Calculated properties

Calculations on Rb4CuAu3O8 (Cm) (at 1 GPa) with DFT-HSE06 yield a volume of 20.7 Å³/atom. Calculations on SnGeSe2 (C2) with DFT-r2SCAN yield a volume of 25.8 Å³/atom. With DFT-PBEsol, we obtain for Au2Cu3NiSn2 (Amm2) a volume of 15.3 Å³/atom. With PET-OMat-S (machine-learned potential), we obtain for FeRh2Al3 (P4/mmm) a volume of 12.9 Å³/atom. Calculations on LaLu2TaO7 (Cmcm) with DFT-r2SCAN yield a volume of 13.4 Å³/atom. Calculations on ZrSc5Ru8In2 (P2/m) with N12 yield a volume of 16.1 Å³/atom. Calculations on RbCl2 (I4/mmm) (-1.5% biaxial strain in the (110) plane) with AM05 yield a volume of 34.5 Å³/atom. Calculations on Rb2CuAuC4 (P4/mmm) with DFT (LDA) yield a volume of 23.1 Å³/atom. With DFT-r2SCAN, we obtain for LaPdAl (P-6m2) a volume of 23.7 Å³/atom. With DFT-PBEsol, we obtain for YWN3 (C2/c) (at 7.5 GPa) a volume of 13.3 Å³/atom. Calculations on Ca4Sn2S3O5 (Pm) with DFT-r2SCAN yield a volume of 17.5 Å³/atom. With Stillinger-Weber (force field), we obtain for Hg3Cd5S7Se (P3m1) a volume of 25.3 Å³/atom. Calculations on Hf6P2As (P-62m) with DFT-HSE06 yield a volume of 18.3 Å³/atom. Calculations on Zn2LaAuTe4 (P2/m) (at 1 GPa) with DFT-PBEsol (remark: doubtful: the cell's symmetry or starting geometry may have kept it from a lower structure) yield a volume of 25.7 Å³/atom. With DFT-PBEsol, we obtain for Al2NbVO8 (Pmma) a volume of 11.6 Å³/atom. Calculations on V5Te4 (I4/m) with DFT-PBEsol yield a volume of 19.6 Å³/atom. With DFT-PBEsol, we obtain for CaCu4In (F-43m) a volume of 15.2 Å³/atom. With PET-OMat-S (machine-learned potential), we obtain for Z phase (NbCrN) (+1.6% biaxial strain in the (100) plane) a volume of 11.6 Å³/atom. Experimentally, unstrained NbCrN (P4/nmm) has a volume of 11.36 Å³/atom (diffraction). Calculations on CrIr7 (Fm-3m) (+1.5% biaxial strain in the (111) plane) with PET-OMat-S (machine-learned potential) yield a volume of 14.6 Å³/atom. With GFN1-xTB (tight binding), we obtain for Ga3AlPAs3 (P3m1) (+1% biaxial strain in the (10-10) plane) a volume of 23.3 Å³/atom. Calculations on PbGe3Te4 (R3m) with DFT-PBEsol yield a volume of 28.7 Å³/atom. Calculations on C12H4N4S3 (Pna21) with rVV10 (remark: doubtful: the cell isn't fully relaxed) yield a volume of 12.2 Å³/atom. In the lab, C12H4N4S3 (Pna21) shows a volume of 12.41 Å³/atom (173 K, diffraction). With rev-vdW-DF2, we obtain for WTa2Se6 (P-6m2) a volume of 22.1 Å³/atom. Calculations on TaZrCo4Mo2 (P-4m2) with PET-OMat-S (machine-learned potential) yield a volume of 13.9 Å³/atom.